Simulation summary

According to GW (G₀W₀@PBE), tetragonal ordered Hf₀.₅Ti₀.₅O₂ (P-4m2, #115) has a computed lowest direct bandgap of 3.967 eV.
In experiments on unstrained TiO2 (rutile, P42/mnm), the smallest direct gap is 3.2 eV. At the DFT-LDA level, rutile TiO2 (P42/mnm) (-1% uniaxial strain along [100]) shows a computed lowest direct bandgap of 1.848 eV.
According to revPBE+D3(BJ), a 2D sheet of PTeAsSe₂ (remark: doubtful: the gap is so narrow that the bands may be crossed or inverted) has a computed lowest direct bandgap of 0.281 eV.
According to HSE06@PBE, In5AlP6 (Pm) has a computed lowest direct bandgap of 1.443 eV.
At the GW (G₀W₀@PBEsol) level, monoclinic Tl₃AsSe₂S (Cm, #8) (under 2 GPa) shows a computed lowest direct bandgap of 0.460 eV.
According to HSE06 hybrid DFT, CdZnSeTe (P3m1) (+1.5% biaxial strain in the (10-10) plane) has a computed lowest direct bandgap of 1.395 eV.
When unstrained ZrSe2 (P-3m1) is measured, the smallest direct gap is 1.61 eV. According to HSE06 hybrid DFT, trigonal zirconium diselenide (P-3m1, #164) (+2% strain along the [1-100] axis, no transverse cell relaxation) has a computed lowest direct bandgap of 1.546 eV.
According to HSE06@PBE, tetragonal Li₂PtH₄ (I4/mmm, #139) has a computed lowest direct bandgap of 3.299 eV.
According to DFT-LDA, monoclinic ordered WS₁.₂Se₀.₈ (Cm, #8) (-1.6% (001) biaxial strain) has a computed lowest direct bandgap of 1.379 eV.
According to PBEsol0, monoclinic ordered Sb₂Se₁.₅Te₁.₅ (Pm, #6) (uniaxial strain ∥ [100]: -2%) has a computed lowest direct bandgap of 1.528 eV.
At the DFT (PBEsol) level, orthorhombic aluminum tantalate (Cmmm, #65) (under 9 GPa) shows a computed lowest direct bandgap of 1.859 eV.
At the PBE+D3(BJ) level, Ga2SeS (P-6m2) (-1.6% uniaxial strain along [11-20]) shows a computed lowest direct bandgap of 1.137 eV.